formula  symmetry  case  functional  result  measured
CdI2-type CoO<sub>2</sub>  -  -  r2SCAN+rVV10  density 5.22 g/cm³; energy above competing phases 140 meV/atom; cohesive energy 4.61 eV/atom  -
UFeCsO<sub>5</sub>  P-3m1, #164  -  r2SCAN+U  net magnetic moment 0.00 μB per atom  -
monoclinic ScOF  -  -  HSE06  net magnetic moment 0.00 μB per atom  -
ReFe<sub>2</sub>N<sub>3</sub>  P-6m2, #187  -  r2SCAN  density 9.88 g/cm³; cohesive energy 5.18 eV/atom; states at Fermi level 0.302 per eV per atom  -
GaYI  P-3m1, #164  -  r2SCAN+D4  net magnetic moment 0.00 μB per atom  -
Fe<sub>2</sub>NiMg<sub>3</sub>O<sub>8</sub>  R-3m, #166  -  r2SCAN+U  net magnetic moment 0.00 μB per atom  -
VSr<sub>2</sub>SiO<sub>6</sub>  Fm-3m, #225  non-spin-polarized  r2SCAN  shear modulus 137 GPa; Young's modulus 338 GPa  -
Ni<sub>3</sub>SrO<sub>6</sub>  C2/m, #12  -  r2SCAN  net magnetic moment 0.00 μB per atom  -
PtCsO<sub>2</sub>  C2/m, #12  -  r2SCAN  net magnetic moment 0.00 μB per atom  -
BaMgHgP2  P3m1  -  r2SCAN+rVV10  density 5.65 g/cm³; cohesive energy 3.21 eV/atom  -
Ag<sub>2</sub>NaSbS<sub>4</sub>  I222, #23  -  r2SCAN+rVV10  formation energy -0.40 eV per atom  -
Zn<sub>2</sub>Mn<sub>2</sub>CsSb<sub>3</sub>  P6<sub>3</sub>/mmc, #194  -  the learned potential PET-OMATPES, at its own relaxed structure and not DFT's  volume in a learned potential, at its own relaxed structure 28.77 Å³ per atom; formation energy in a learned potential, at its own relaxed structures -0.299 eV per atom; energy above rivals in a learned potential, at its own relaxed structures 62 meV per atom  -
Ca2FeO3Br  P4/nmm  -  PBEsol+DMFT at 600 K, paramagnetic  largest instantaneous local moment along one axis by DMFT 4.65 μB; paramagnet's largest lasting local moment along one axis by DMFT 4.6 μB; gap of the paramagnet by DMFT 2.5 eV  -
Co<sub>11</sub>Lu<sub>3</sub>B<sub>4</sub>  P6/mmm, #191  -  r2SCAN  volume 11.5 Å³ per atom  -
PdSeS  Pca2<sub>1</sub>, #29  start: HSE06  G₀W₀@HSE06  least direct gap by G0W0 from HSE06 1.62 eV; excess of the least direct gap over the band gap by G0W0 from HSE06 0.67 eV  PdSeS (alloy, Pbca): band gap 0.65 eV
IrFe<sub>6</sub>Ge  R-3m, #166  -  r2SCAN  volume 12.5 Å³ per atom  -
AgSr<sub>2</sub>Sb  Fm-3m, #225  -  r2SCAN+rVV10  computed band gap 0.26 eV  -
Rb<sub>2</sub>SeS<sub>4</sub>  C2/m, #12  -  r2SCAN+rVV10  volume 27.3 Å³ per atom  -
CdCl2-type CdBr<sub>2</sub>  -  -  HSE06+D3  volume 28.4 Å³ per atom  -
HfSiS  P4/nmm, #129  -  r2SCAN  bulk modulus 140 GPa  -
NaCuC<sub>2</sub>N<sub>2</sub>  P3m1, #156  -  r2SCAN  volume 13.7 Å³ per atom  -
Cu<sub>11</sub>S<sub>8</sub>  R3m, #160  -  r2SCAN  density 5.23 g/cm³; energy above competing phases 37 meV/atom; cohesive energy 3.73 eV/atom; states at Fermi level 0.61 per eV per atom  -
FeCuBaS<sub>3</sub>  C222<sub>1</sub>, #20  transition: Néel  r2SCAN fit to orders  Curie-Weiss temperature by the fit to orders -1056 K; magnon bandwidth by the fit to orders 111 meV; magnon speed by the fit to orders 44.3 km/s  -
CrMgK<sub>2</sub>F<sub>6</sub>  P4<sub>2</sub>/mmc, #131  -  r2SCAN+U  formation energy -3.21 eV per atom  -
B<sub>2</sub>O<sub>3</sub>  R3, #146  -  r2SCAN  density 1.13 g/cm³; energy above competing phases 44 meV/atom; cohesive energy 6.68 eV/atom  B2O3 (amorphous, glass): density 1.83 g/cm³ (water-free reference density); B2O3 (phase not stated): cohesive energy 754.43 kcal/mol (single crystal, atomization enthalpy at 298.15 K)
Cr<sub>2</sub>MgO<sub>7</sub>  C2, #5  -  r2SCAN+U  density 2.89 g/cm³; energy above competing phases 16 meV/atom  -
Zr2CuSb3  P-4m2  compare: mixture  LDA  computed band gap in LDA 0.00 eV  -
ThCr2Si2-type Ir<sub>2</sub>YbSi<sub>2</sub>  -  -  r2SCAN  density 12.47 g/cm³; energy above competing phases -143 meV/atom; cohesive energy 6.23 eV/atom; states at Fermi level 0.62 per eV per atom  -
MnB2O4  Pbcn  -  r2SCAN+U  shear modulus 32 GPa; Young's modulus 83 GPa  -
Pd6Ga2Ge  P-62m  -  PBE  bulk modulus 144 GPa  -
HfB<sub>2</sub>O<sub>5</sub>  I4<sub>1</sub>/amd, #141  -  r2SCAN  formation energy -2.94 eV per atom  -
V<sub>2</sub>LiO<sub>4</sub>  Cm, #8  -  r2SCAN  volume 10.3 Å³ per atom  V2LiO4 (Fd-3m): volume 10.00 Å³/atom (295 K, diffraction)